Computed values

1. Sb$_{2}$RuFeO$_{6}$ (space group C2/m), under 20 GPa: PBE (remark: doubtful) highest spin magnetic moment among all atomic sites 1.835 μB
2. Au$_{3}$K$_{3}$Sb$_{2}$ (space group R$\bar{3}$m), uniaxial strain ε = -0.75% along [0001]: PBE atomic volume 31.9 Å3/atom; vs experimental value: unstrained Au3K3Sb2 (R-3m): volume = 29.83 Å³/atom (diffraction)
3. NbMoSe$_{4}$ (space group P$\bar{6}$m2): PBE+D3(BJ) atomic volume 20.4 Å3/atom
4. LaRhAs (space group I41md), +3% uniaxial strain along [110]: r2SCAN atomic volume 22.3 Å3/atom; vs experimental value: unstrained LaRhAs (I41md): volume = 21.84 Å³/atom (diffraction)
5. Zn2NiO3 (space group P-3m1): r2SCAN harmonic mean of the directional hole effective masses 1.461 m0, highest spin magnetic moment among all atomic sites 1.632 μB
6. Sn$_{2}$Ba$_{2}$Se$_{3}$Te$_{3}$ (space group P$\bar{6}$m2), under 2 GPa: SevenNet-l3i5 (machine-learned potential) atomic volume 32.2 Å3/atom
7. ordered In$_{0.5}$Ga$_{0.5}$As (space group P3m1), biaxially strained by -2% in the (10$\bar{1}$0) plane: LAK theoretical smallest direct gap 0.241 eV; vs experimental value: unstrained In0.5Ga0.5As (alloy, F-43m): band gap = 0.75 eV
8. W3S4Se2, sheet, +1.5% uniaxial strain along a shortest lattice vector: PBEsol in-plane transverse strain -0.301 %
9. Ti$_{2}$CN (space group Cmmm): r2SCAN length of lattice vector a 6.069 Å, length of lattice vector b 12.14 Å, unit-cell parameter c 4.269 Å, mass density 5.141 g cm⁻³, average nearest-neighbour interatomic distance 2.128 Å, shortest Ti–X distance (X in the first shell) 2.116 Å
10. TiZrHfO$_{6}$ (space group P3m1): mBJ (remark: doubtful) m$_{e}$* 2.70 m0
11. NaNbF3 (space group Pm-3m), at 12 GPa: PBEsol mean density of states in a window of roughly ±0.2 eV centred on E$_{F}$ 0.955 states/eV per atom
12. TaNiAl2 (space group I4/mmm): PBEsol formation energy per atom -0.10 eV atom⁻¹
13. Al$_{2}$CuCo (space group P4/mmm): PBEsol (remark: without LO-TO splitting) highest-frequency Γ mode without LO–TO splitting 363 1/cm
14. HfPbS$_{3}$ (space group Pnma), -1.5% [010] uniaxial strain, lateral dimensions fixed: PBEsol E$_{strain}$ 1.952 meV atom⁻¹, uniaxial normal stress (compression negative) -1.752 GPa
15. B1 cesium iodide, +3% biaxial (111) strain at constant perpendicular cell length: GW (G0W0 from PBE) theoretical smallest direct gap 5.877 eV; vs experimental value: CsI (B2 (CsCl type), Pm-3m): band gap = 6.4 eV (at zero pressure)
16. ReW$_{3}$S$_{2}$Se$_{6}$ (space group P3m1): PBE+D3(BJ) theoretical band gap 0.00 eV
17. ordered In$_{0.75}$Ga$_{0.25}$Sb (space group P$\bar{4}$3m): PBE (remark: without LO-TO splitting) highest-frequency Γ mode without LO–TO splitting 184 1/cm
18. VTaO4 (space group Cmmm): PBE spin polarisation near the Fermi level 94.60 %, highest spin magnetic moment among all atomic sites 1.755 μB
19. SnWS$_{4}$ (space group Pmma), uniaxial strain ε = +0.5% along [010]: PBE+D3(BJ) atomic volume 20.1 Å3/atom
20. Mg2Pb (space group Fm-3m), +1.5% uniaxial strain along [001]: PET-OMat-S (machine-learned potential) E$_{strain}$ 0.891 meV atom⁻¹, uniaxial normal stress (compression negative) 0.708 GPa
21. orthorhombic barium orthosilicate (space group Pnma), under 8 GPa: PBEsol length of lattice vector a 7.366 Å, length of lattice vector b 5.591 Å, unit-cell parameter c 9.870 Å, mass density 5.993 g cm⁻³, average nearest-neighbour interatomic distance 1.911 Å, shortest Ba–X distance (X in the first shell) 2.605 Å; vs experimental value: Ba2SiO4 (Pnma): a = 7.507, b = 5.811, c = 10.22 Å (powder XRD, on the paper's own axes); Ba2SiO4 (Pnma) at ambient pressure: density = 5.4 g/cm³
22. WMoO4 (space group P-6m2), -2% biaxial strain in the (0001) plane: LDA harmonic mean of the directional hole effective masses 0.502 m0, E$_{strain}$ 21.73 meV atom⁻¹, ⟨σ$_{∥}$⟩ (tension positive) -16.09 GPa
23. AlGaO$_{3}$ (space group R$\bar{3}$), +1.6% biaxial (0001) strain at constant perpendicular cell length: HSE06@PBE theoretical smallest direct gap 5.120 eV; vs experimental value: AlGaO3 (alloy, R-3c): band gap = 6.45 eV (film, XPS energy-loss onset)
24. LiAsNF (space group R3m): SevenNet-0+D3(BJ) (machine-learned potential) (remark: doubtful: it relaxed to a cell whose proportions differ from the given one's by over 8%; without LO-TO splitting) highest-frequency Γ mode without LO–TO splitting 643 1/cm
25. cubic WLiO$_{3}$ (space group Pm$\bar{3}$m): r2SCAN (remark: doubtful) mean density of states in a window of roughly ±0.2 eV centred on E$_{F}$ 0.193 states/eV per atom
26. ordered WSe$_{1.75}$Te$_{0.25}$ (space group P3m1), biaxially strained by -3% in the (0001) plane: GFN1-xTB (tight binding) atomic volume 17.9 Å3/atom
27. WZ aluminum arsenide: LDA theoretical band gap 1.62 eV; vs experimental value: AlAs (zincblende, F-43m): band gap = 2.15 eV (298 K)
28. Zr$_{3}$SiO$_{8}$ (space group P4/mmm): r2SCAN m$_{e}$* 0.34 m0
29. ordered Mg$_{0.5}$Zn$_{0.5}$O (space group Cm), uniaxial strain ε = -2% along [100]: PBE theoretical band gap 1.95 eV; vs experimental value: Mg0.5Zn0.5O (alloy): band gap = 4.5 eV (film)
30. Li4CoF7 (space group F-43m), +1.5% biaxial strain in the (001) plane: LDA+U total magnetic moment per atom 0.33 μB/atom
31. MgSiN$_{2}$ (magnesium silicon nitride) (space group R3m): PBE+D3(BJ) lowest zone-center optical phonon frequency (negative if imaginary) 200.5 1/cm, ⟨ε$_{∞}$⟩ 4.748
32. tetragonal zirconia: SevenNet-0 (machine-learned potential) isotropic shear modulus μ (Hill approximation) 39.08 GPa, Hill-averaged Young's modulus 108.0 GPa, c$_{11}$ 318.3 GPa, c$_{12}$ 202.5 GPa, c$_{13}$ 51.51 GPa, c$_{33}$ 209.3 GPa; vs experimental value: Young's modulus = 210 GPa (tetragonal, ceramic, approximate value, Y2O3-stabilised); ZrO2 (monoclinic, P21/c): shear modulus = 96 GPa (polycrystal, 298 K)